Computed values

palladinite (OPd); DFT (r2SCAN); length of lattice vector a 3.056 Å; cell parameter along the c axis 5.371 Å; mass density 8.106 g/cm³; avg. NN distance r_NN 2.034 Å; average bond length from Pd to its 4 closest atoms 2.034 Å; vs observed: a = 3.043, c = 5.336 Å (tetragonal, 1971 measurement), density = 8.3 g/cm³
Cu3PSe4 [#121]; SevenNet-0 (machine-learned potential); volume 21.0 A^3/atom; vs observed: Cu3PSe4 (Pmn21): volume = 20.39 Å³/atom (diffraction)
Na2CsNbO4 [I-42m], -1% biaxial strain in the (001) plane; vdW-DF3-opt2; volume 17.7 A^3/atom
I3Li2Tl [#115]; DFT (r2SCAN); length of lattice vector a 4.367 Å; cell parameter along the c axis 10.91 Å; mass density 4.781 g/cm³; avg. NN distance r_NN 2.921 Å; shortest bond length from I to its first coordination sphere 2.748 Å; distance from I to its farthest first-shell neighbor 2.784 Å
I7PbSnY [#8]; TASK; electron effective mass m* 0.45 mₑ
Ca3O5Si [#215]; MACE-MPA-0+D3(BJ) (machine-learned potential); volume 13.7 A^3/atom; vs observed: Ca3O5Si (Cm): volume = 13.36 Å³/atom (diffraction)
AlCuMo5Ru [#25]; DFT-PBEsol; mass density 9.690 g/cm³; avg. NN distance r_NN 2.494 Å; length of lattice vector a 4.842 Å; lattice parameter b 4.864 Å; cell parameter along the c axis 4.885 Å; average of the 12 shortest interatomic distances from the Cu site 2.718 Å
B2CoNiY [#119]; DFT (r2SCAN); volume 11.7 A^3/atom